First-principles data

When C₄H₅BrClN₃ [P1̄, No. 2] (+4.5% biaxial strain in the (001) plane, other dimensions held) is calculated with HISS, the calculated smallest direct gap is 4.161 eV and the hole mass (harmonic mean over directions) is 2.877 m_e.

We ran DD-r2SCANH on C6H4BrPO2 [P1] (at 2 GPa) and found that its calculated smallest direct gap is 4.984 eV.

When C₂₆H₂₀N₂O₄Se₄ [C2/c, No. 15] (on the lattice of C26H20N2O4S4) is calculated with HSE06+D3(BJ), the calculated smallest direct gap is 1.671 eV.

We ran r2SCANh on ordered ZnS₀.₆Se₀.₄ [R3m, No. 160] (-2.25% uniaxial strain along [0001], other dimensions held) and found that its calculated smallest direct gap is 2.814 eV.

We ran HSE03 on Hf₂La₂O₅Se₂ [I4/mmm, No. 139] (-1.5% biaxial strain in the (001) plane) and found that its calculated smallest direct gap is 2.439 eV.

We ran HSE06 on Pb₄Zn₂I₁₁Br [Pm, No. 6] and found that its calculated smallest direct gap is 2.649 eV.

We ran HSE06+D3(BJ) on C₁₀H₆N₂O₄ [P1̄, No. 2] (at 3 GPa) and found that its calculated smallest direct gap is 2.845 eV.

When Ca3WO6 [Fm-3m] (at 3 GPa) is calculated with LDA, the calculated smallest direct gap is 2.878 eV.

We ran HSE06 on Fe₂MgSr₃O₉ [P3̄m1, No. 164] (-1.5% biaxial strain in the (0001) plane) and found that its calculated smallest direct gap is 1.726 eV and its largest spin moment on one atom is 2.741 μB.

When Zn₂Pb₄S₃Te₃ [P3m1, No. 156] (at 3 GPa) is calculated with HSE06, the calculated smallest direct gap is 1.255 eV and the hole mass (harmonic mean over directions) is 0.872 m_e.

When a sheet of InSe is calculated with revTPSS, the calculated smallest direct gap is 1.913 eV.

When Ba2ZnBi2 [Ibam] (+2.4% uniaxial strain along [010]) is calculated with HSE06, the calculated smallest direct gap is 0.836 eV, the energy relative to the unstrained cell is 3.354 meV/atom and the uniaxial stress, positive in tension is 1.187 GPa.

We ran HSE06 on Cu₂Mg₂Ba₃As₄ [P3̄m1, No. 164] (-1% uniaxial strain along [11-20]) and found that its calculated smallest direct gap is 1.207 eV, its energy relative to the unstrained cell is 0.839 meV/atom and its uniaxial stress, positive in tension is -0.944 GPa.

We ran HSE12s on YAB (Al₃YB₄O₁₂) [R32, No. 155] and found that its calculated smallest direct gap is 7.851 eV. As measured, Al3YB4O12 (R32) has an optical gap of 7.5 eV (ultraviolet transmission cutoff).

When CO2-III [Cmce] (+1.5% biaxial strain in the (010) plane) is calculated with DD-RSH-CAM, the calculated smallest direct gap is 12.92 eV.

When Ga₄Pb₄GeS₁₂ [P4̄2₁c, No. 114] (+2.4% biaxial strain in the (001) plane) is calculated with HSE06, the calculated smallest direct gap is 3.378 eV, the energy relative to the unstrained cell is 4.833 meV/atom and the mean in-plane stress, positive in tension is 1.235 GPa. Measurements on unstrained Ga4Pb4GeS12 (P-421c) find a band gap of 2.35 eV (optical spectrum).

When TlAuCl₄ [C2/m, No. 12] (on the lattice of AuTlBr4) is calculated with r2SCAN+rVV10, the calculated smallest direct gap is 1.764 eV.

When GeC [P6₃/mmc, No. 194] (-3.6% uniaxial strain along [0001], other dimensions held) is calculated with HSE06, the calculated smallest direct gap is 0.954 eV.

When C₄₀H₄₂ [P1̄, No. 2] (at 1 GPa) is calculated with HSE06+D3(BJ), the calculated smallest direct gap is 2.204 eV. In experiments on C40H42 (P-1), the optical gap is 2.47 eV (film, optical absorption onset).

We ran HSE06 on CoHfLiGe [F4̄3m, No. 216] (on the lattice of LiHfIrGe) and found that its calculated smallest direct gap is 2.132 eV, its shear modulus (Hill average) is 58.69 GPa, its Young's modulus (Hill average) is 142.7 GPa, its elastic constant C11 is 145.5 GPa, its elastic constant C12 is 52.81 GPa and its elastic constant C44 is 68.74 GPa.

We ran LDA on C5H6N2O4 [P-1] (at 6 GPa) and found that its calculated smallest direct gap is 2.971 eV.

We ran DD-RSH-CAM on Zn₂HgCdTe₂Se₂ [P1, No. 1] (on the lattice of MgHgZn2Te2Se2) and found that its calculated smallest direct gap is 1.556 eV.

When HgCdAgBSe₄ [I4̄, No. 82] is calculated with HSE06, the calculated smallest direct gap is 0.970 eV.

When SnHgCs₂S₄ [C2, No. 5] is calculated with LDA, the calculated smallest direct gap is 1.708 eV.